DFT results

Q: What does PBE give for Cu2Al2SbPCl2 (C2) (+1.6% biaxial strain in the (100) plane)?
A: The energy relative to the unstrained cell is 3.104 meV/atom and the mean in-plane stress, positive in tension is 1.244 GPa.

Task: estimate the PET-OMAD-S (machine-learned potential) result for RuCuAl (I4mm, No. 107) (remark: without LO-TO splitting).
Answer: highest zone-center phonon frequency 310 cm⁻¹

Q: What does PET-MAD-S 1.6 (machine-learned potential) give for rock-salt NaCl (Fm-3m)?
A: The volume is 22.0 Å³ per atom.
Measurements on NaCl (Fm-3m) find a volume of 22.43 Å³/atom (298 K, diffraction).

Q: What does PBEsol give for FePd2Pt (Pmmm, No. 47)?
A: The volume is 14.1 Å³ per atom.

Task: estimate the revPBE result for SnSrTi2O6 (P4mm).
Answer: computed smallest direct gap 2.196 eV

Task: estimate the PBE result for rock salt caesium iodide (under biaxial strain of +3% in the (001) plane, other dimensions fixed).
Answer: lowest optical phonon at the zone centre (negative if imaginary) 41.21 cm⁻¹

Q: What does PBE0@PBE give for Ga2Al4AsPSb4 (P3m1, No. 156)?
A: The computed smallest direct gap is 1.315 eV.

Task: estimate the HSE06 result for TiSnO4 (Cmmm, No. 65).
Answer: computed smallest direct gap 3.327 eV